NiCo2RuSi8 [No. 65]
functional: DFT-LDA
computed band gap: 0.00 eV

SnTa3 [No. 223]
functional: DFT (PBE)
volume per atom: 19.0 Å³/atom
measured: volume 18.36 Å³/atom (diffraction)